Calculated properties

Calculations on paraelectric LN with mBJ yield a theoretical minimum direct energy gap of 3.434 eV. As measured, LiNbO3 (R3c) has a smallest direct gap of 3.9 eV (single crystal, 298 K, direct transition).

With HSE06@PBE, we obtain for ordered Ge0.5Si0.5O2 [No. 109] (+1% uniaxial strain along [110]) a theoretical minimum direct energy gap of 4.968 eV.

Calculations on O6PbSrTiZr [No. 99] with DFT (PBEsol) yield a theoretical minimum direct energy gap of 2.263 eV.

Calculations on an ultrathin sheet of germanium monosulfide with rev-vdW-DF2 yield a theoretical minimum direct energy gap of 1.780 eV.

With GW (G0W0 from PBEsol), we obtain for ordered Hg0.5Zn0.5S0.75Se0.25 [No. 156] a theoretical minimum direct energy gap of 0.741 eV.

With DFT (PBE), we obtain for Hg2S2SeZn [No. 156] (-3% uniaxial strain along [1-100]) (remark: doubtful: the gap is so narrow that the bands may be crossed or inverted) a theoretical minimum direct energy gap of 0.099 eV.

With rev-vdW-DF2, we obtain for anatase hafnia a theoretical minimum direct energy gap of 4.739 eV. When HfO2 (phase not stated) is measured, the smallest direct gap is 5.9 eV.

Calculations on PbZn5STe5 [P3m1] with DFT (LDA) yield a theoretical minimum direct energy gap of 0.687 eV.

With DFT (PBE), we obtain for ordered Sc0.8In0.1Ga0.1N [No. 2] a theoretical minimum direct energy gap of 1.096 eV.

With DFT (PBE), we obtain for STO [No. 221] (at 20 GPa) a theoretical minimum direct energy gap of 2.347 eV. When SrTiO3 (cubic perovskite, Pm-3m) at ambient pressure is measured, the smallest direct gap is 3.77 eV (single crystal, 300 K, spectroscopic ellipsometry).

Calculations on antimony sulfide [No. 166] (-0.5% biaxial strain in the (0001) plane) with PBE+D3(BJ) yield a theoretical minimum direct energy gap of 0.239 eV. Measurements on unstrained Sb2S3 (Pnma) find a smallest direct gap of 1.72 eV (single crystal, optical absorption).

With DFT (r2SCAN), we obtain for ordered Mg0.5Zn0.5O [No. 122] (+0.5% biaxial strain in the (100) plane) a theoretical minimum direct energy gap of 2.557 eV. Measurements on Mg0.5Zn0.5O (alloy, P63mc) find a band gap of 4.5 eV (film).